At the PET-OMat-S (machine-learned potential) level, SrPb3TiVO8 (Amm2) shows a volume of 14.3 Å³ per atom. According to HSE06, tetragonal Pd2Co(0 0 1) surface (I4/mmm) (11.1 Å thin film) has a work function of 4.67 eV. According to optPBE-vdW, orthorhombic ZnHgSeTe(1 0 0) surface (Pmn21) (8.5 Å thin film) has an ionization energy of 5.41 eV. According to PET-OMat-S (machine-learned potential), tetragonal MnLiNaI4 (I-4) has a formation energy of -1.03 eV per atom. According to DD-r2SCANH, SrHOI (C2/m) has a calculated widest gap near the Fermi level of 6.340 eV and a calculated gap between filled and empty levels of 6.340 eV. According to PET-OMat-S (machine-learned potential), monoclinic W3Ta4Ti4(1 1 0) surface (C2/m) (4.5 Å thin film) has a surface energy of 2.28 J/m². According to HSE03, W substituting for Sn in IrSn2 (Fm-3m) (1 in 16) has a density of states within about 0.4 eV of the Fermi level of 0.305 states/eV per atom. At the r2SCAN level, the (110) surface of Mn5FeCo4 (P4/mmm) (5.9 Å film) shows a density of states within about 0.2 eV of the Fermi level of 0.567 states/eV per atom, a spin polarisation near the Fermi level of -22.18 % and a largest spin moment on one atom of 3.768 μB. At the HSE06 level, a neutral O vacancy in SrHfO3 (R-3) (30-atom cell) shows a calculated widest gap near the Fermi level of 3.358 eV and a calculated gap between filled and empty levels of 2.111 eV. When undoped SrHfO3 (cubic perovskite, Pm-3m) is measured, the band gap is 6.1 eV. At the HSE06 level, monoclinic NiOsY2Si4 (Pm) shows a calculated band gap of 0.00 eV. According to TM, cubic MoSrF6 (Fm-3m) (remark: doubtful: the average over energy may be far from the value at the Fermi level itself, and can even change the other way) has a density of states within about 0.4 eV of the Fermi level of 0.517 states/eV per atom. According to HSE06, tetragonal SnBe2SiP4(1 0 0) surface (I-4) (13.1 Å thin film) has an ionization energy of 5.20 eV. At the BEEF-vdW level, cubic Ni4RhNb (F-43m) shows a density of states within about 0.4 eV of the Fermi level of 1.274 states/eV per atom. At the LDA level, cotunnite PbCl2(0 0 1) surface (5.0 Å thin film) (remark: doubtful: it includes the strain energy of another functional's geometry) shows a surface energy of 0.43 J/m². According to r2SCAN, orthorhombic In2Pd5Ge(1 0 0) surface (Pbam) (8.4 Å thin film) has a surface energy of 1.04 J/m². According to HSE06, the point defect B_P^× in tetragonal Co2LaBP (I4mm) (25-atom supercell, elemental reference states) (remark: doubtful: it includes the strain energy of another functional's geometry) has a formation energy of 1.87 eV. At the PBEsol+DMFT level, tetragonal Co2MnSi (P4/mmm) shows a largest lasting moment of a d shell in the paramagnet of 3.292 μB and a largest instantaneous moment of a d shell of 3.493 μB. According to r2SCAN, the point defect Ag_Cu (6-fold site) in rhombohedral GaCu4P10 (R3m) (1 in every 8 substituted) has a substitution energy of 0.17 eV. According to PET-OMAD-S (machine-learned potential), TlIn3Cu2Cl4Br4 (Amm2) has a volume of 25.1 Å³ per atom. According to HSEsol, the (010) surface of Cd2P3I (C2/c) (13.9 Å film) has a calculated band gap of 0.86 eV. In the lab, bulk Cd2P3I (C2/c) shows a band gap of 1.74 eV (powder). According to r2SCAN+D3(BJ)-ATM+SOC, Ba3Au2In7 (R-3m) has a density of states within about 0.4 eV of the Fermi level of 0.466 states/eV per atom. At the MACE-MPA-0+D3(BJ) (machine-learned potential) level, yttrium aluminium monoclinic (Al2Y4O9) shows a volume of 13.7 Å³ per atom. Experimentally, it has a volume of 13.60 Å³/atom (293 K, diffraction). According to OFR2, the point defect Nb_W (site 1 of 3) in orthorhombic Rh5W3 (Amm2) (1 in every 12 substituted) (remark: doubtful: it includes the strain energy of another functional's geometry) has a substitution energy of -0.76 eV. At the PBEsol level, tetragonal Co8Mo(0 0 1) surface (I4/mmm) (3.5 Å thin film) shows a mean distance to the nearest neighbour of 2.324 Å, a distance between the film's outermost nuclei of 1.637 Å and a shortest distance between two atoms of 2.307 Å.